DFT results

AlCo<sub>3</sub> (No. 187), at 20 GPa; PBEsol; net magnetic moment μ 0.00 μB per atom
cubic CaSnO<sub>3</sub>; PBE; average volume per atom 13.4 Å^3/atom; vs measured: volume 12.28 Å³/atom (diffraction)
AgSbSeTe (No. 156), (0001) in-plane biaxial strain of -2%; MACE-MPA-0 (machine-learned potential) (remark: without LO-TO splitting); highest-frequency Γ mode without LO–TO splitting 143 cm-1
Al<sub>4</sub>PAs<sub>2</sub>Sb (No. 160); PBE (remark: doubtful: it includes the strain energy of another functional's geometry); formation energy -0.40 eV per atom
VAl<sub>3</sub>O<sub>6</sub> (No. 146); PBE; cell length a 4.892 angstrom; c 13.32 angstrom; mass density 4.111 g/cm3; mean nearest-neighbour distance 1.890 angstrom; smallest first-neighbour distance of aluminum 1.862 angstrom; d<sub>max</sub> from Al to its first coordination shell 2.027 angstrom
Ni2Cu3 (C2/m); PBE; smallest first-neighbour distance of copper 2.516 angstrom; d<sub>max</sub> from Cu to its first coordination shell 2.553 angstrom
HfN (No. 186); PBEsol; mass density 11.12 g/cm3; mean nearest-neighbour distance 2.099 angstrom; cell length a 3.456 angstrom; c 5.555 angstrom; closest interatomic contact involving hafnium 2.099 angstrom; vs measured: HfN (Fm-3m): density 14.1 g/cm³
YMn2Sb2 (P-3m1); r2SCAN; density of states within about 0.2 eV of the Fermi energy 0.495 states/eV per atom; largest local spin magnetic moment μ<sub>spin</sub> 3.893 Bohr magnetons
ThGa<sub>2</sub>C (No. 166); PBEsol; density of states within about 0.4 eV of the Fermi energy 0.418 states/eV per atom; G<sub>Hill</sub> 39.33 GPa; isotropic Young's modulus in the Voigt–Reuss–Hill (VRH) scheme 104.0 GPa; stiffness matrix element C11 236.2 GPa; stiffness matrix element C12 102.5 GPa; stiffness matrix element C13 42.87 GPa
B2 ScAg; PW91; density of states within about 0.2 eV of the Fermi energy 0.849 states/eV per atom
AlB<sub>5</sub>N<sub>5</sub>P (No. 156); PET-OMAD-S+D3(BJ) (machine-learned potential) (remark: without LO-TO splitting); highest-frequency Γ mode without LO–TO splitting 1232 cm-1
InGa<sub>2</sub>AlSb<sub>4</sub> (No. 8); PET-MAD-S 1.6 (machine-learned potential); lowest zone-centre optic mode frequency (negative when imaginary) 40.01 cm-1